[PBE] Cu2AlGaS4 [#164]: a-axis lattice constant = 3.613 Å, c-axis lattice parameter = 13.81 Å
[PBE] Ca2P [R-3m], under -1% of biaxial strain in the (0001) plane: average DOS within approximately ±0.4 eV of the Fermi level = 0.490 states/eV per atom
[MACE-MPA-0 (machine-learned potential)] Li2FeCoO4 [#12]: volume per atom = 9 Å3/atom
[PBE] wurtzite zinc(II) oxide(11-20) surface, thickness t = 6.6 Å: electron affinity χ = 4.7 eV [experimental value: electron affinity = 4.38 eV ((11-20) face)]
[PBE+D3(BJ)] TaNbS4 [#10], 2D sheet, 1-layer: average DOS within approximately ±0.2 eV of the Fermi level = 0.490 states/eV per atom
[PBE] Ti3TaSi8 [C222]: a-axis lattice constant = 8.285 Å, unit cell dimension b = 8.581 Å, c-axis lattice parameter = 4.821 Å
[PBE] KRb2Bi [#216] (remark: doubtful: the gap is so narrow that the bands may be inverted): electron effective mass m* = 0.04 m0
[PET-MAD-S 1.6 (machine-learned potential)] InBP2 [#160], neutral interstitial hydrogen, relative to the pure elements, supercell of 28 atoms: ΔE_f = 0.2 eV
[PBE] LaRhGe3(100) surface [#107], thickness t = 8.9 Å: surface formation energy = 0.9 J m-2
[PBEsol] HfWN2(11-20) surface [#187], thickness t = 7.4 Å: workfunction = 3.9 eV
[PBE0@PBE] Y2InN3 [I4/mmm], neutral Y-on-In antisite, 30-atom cell: calculated largest energy gap near the Fermi level = 2.471 eV, calculated HOMO-LUMO energy gap ΔE_HL = 2.471 eV
[PBE] Sn4As3P [#221]: volume per atom = 24 Å3/atom